Calculated properties

Q: What does DFT (PBEsol) give for the strontium iron tantalum oxide Sr2FeTaO6 (space group P4/mmm) (ε_biax = +2% in the (001) plane)?
A: The volume is 12.6 Å³ per atom.
Measurements on unstrained Sr2FeTaO6 (P21/c) find a volume of 12.57 Å³/atom (diffraction).

Q: What does DFT (PBEsol) give for HfRhIn5 (space group P4/mmm)?
A: The volume is 21.1 Å³ per atom.

Q: What does r2SCAN meta-GGA give for the Ta-Pt compound TaPt5 (space group P-62m)?
A: The volume is 15.6 Å³ per atom.

Q: What does HSE06 hybrid DFT give for the rubidium lanthanum thallium selenide RbLa2TlSe4 (space group P-6m2)?
A: The volume is 33.3 Å³ per atom.

Task: estimate the PET-MAD-S 1.6 (machine-learned potential) result for the hafnium titanium bismuth arsenide Hf3TiBi2As2 (space group P-3m1) (P-3m1 ordering, 50% unlike pairs).
Answer: volume 21.7 Å³ per atom

Task: estimate the DFT (PBEsol) result for Ga2Al4P3Sb3 (space group P-4m2) (ε_biax = -1.2% in the (001) plane).
Answer: volume 24.1 Å³ per atom

Task: estimate the HSE06 hybrid DFT result for Sb2InSn (space group P4/mmm) (ε_biax = -1% in the (001) plane).
Answer: volume 27.8 Å³ per atom

Task: estimate the r2SCAN+D3(BJ) result for C10H12N2 (space group P-1) (remark: doubtful: two programs disagree under rVV10).
Answer: volume 8.5 Å³ per atom
Experimentally, it has a volume of 8.84 Å³/atom (100 K, diffraction).

Q: What does DFT (PBEsol) give for Sn4SiGe3 (space group Pmm2)?
A: The volume is 28.0 Å³ per atom.

Q: What does DFT (PBEsol) give for Fe5Si2Ge (space group I4/mmm)?
A: The volume is 10.7 Å³ per atom.

Task: estimate the DFT (PBEsol) result for Mg6Pd8SbAs (space group P2/m).
Answer: volume 15.8 Å³ per atom

Q: What does DFT (PBEsol) give for the Fe-Cu compound FeCu3 (space group I4/mmm)?
A: The volume is 11.4 Å³ per atom.